Q: What does PBE give for Al₂Mg₃N₄ [C2/c, no. 15] (+3% biaxial strain in (100), no Poisson relaxation)?
A: The theoretical direct gap E_g,dir is 2.267 eV.

Q: What does PBEsol give for ordered Hf₀.₆Ti₀.₄O₂ [I4/mmm, no. 139]?
A: The theoretical direct gap E_g,dir is 1.416 eV.

Task: estimate the PBE0@PBE result for calcium metatantalate [P4₂/mnm, no. 136].
Answer: theoretical direct gap E_g,dir 5.073 eV

Task: estimate the r2SCAN0 result for Ge₂N₈Si₃Zr [Pm, no. 6].
Answer: theoretical direct gap E_g,dir 4.907 eV

Experimentally, GaAs (F-43m) has a band gap of 1.42 eV (300 K, bulk).
Task: estimate the B3LYP result for wurtzite gallium arsenide [P6₃mc, no. 186].
Answer: theoretical direct gap E_g,dir 1.461 eV

As measured, unstrained ZnO (P63mc) has a band gap of 3.37 eV (300 K).
Q: What does PBEsol give for wurtzite zinc oxide [P6₃mc, no. 186] (in the MgO lattice)?
A: The theoretical direct gap E_g,dir is 0.745 eV.

Measurements on unstrained SrTiO3 (cubic perovskite, Pm-3m) find a smallest direct gap of 3.77 eV (single crystal, 300 K, spectroscopic ellipsometry).
Q: What does GW (G₀W₀@LDA) give for cubic strontium titanate [Pm3̄m, no. 221] (+0.75% [110]/[001] shear strain)?
A: The theoretical direct gap E_g,dir is 3.734 eV.

Q: What does PBE+D3(BJ) give for příbramite (copper antimony diselenide)?
A: The theoretical direct gap E_g,dir is 0.697 eV.